First-principles data

Formula & Symmetry & Case & Method & Remark & Volume [Å^3/atom] & expt. \\
\hline
1T-TiSe2 & #164 & at 4.5 GPa & r2SCAN+rVV10 & - & 20 & TiSe2 (P-3m1) at ambient pressure: volume = 21.60 Å³/atom (diffraction) \\
InGaSb2 & P3m1 & - & DFT (PBEsol) & - & 31 & - \\
MnS & P63/mmc & - & DFT-LDA & - & 12 & MnS (F-43m): volume = 21.95 Å³/atom (diffraction) \\
Ta4AlTe4Se4 & #216 & - & DFT (PBE) & - & 26 & - \\
LiAgSe & #129 & +2% biaxial strain in the (001) plane & DFT (PBE) & - & 19 & - \\
CsCl-type CuZr & - & - & MACE-MPA-0 (machine-learned potential) & - & 18 & - \\
MgZnAl4O8 & #216 & +3.6% biaxial strain in the (001) plane & PET-OMAD-S (machine-learned potential) & - & 10 & - \\
Y4Sb2Se3 & #215 & - & DFT (PBEsol) & - & 35 & - \\
ZrSnTe4 & P2/m & - & PBE+D3(BJ) & - & 31 & - \\
Au & Im-3m & - & DFT (PBE) & - & 18 & Au (Fm-3m): volume = 16.88 Å³/atom (293 K, diffraction) \\
CoWP & #62 & +1% uniaxial strain along [010] & CHGNet 0.3.0 (machine-learned potential) & doubtful: it relaxed to a cell whose proportions differ from the given one's by over 8% & 12 & - \\
fcc Cu & - & at 3 GPa & PET-OMAD-S (machine-learned potential) & - & 11 & Cu (Fm-3m) at ambient pressure: volume = 11.79 Å³/atom (293 K, diffraction) \\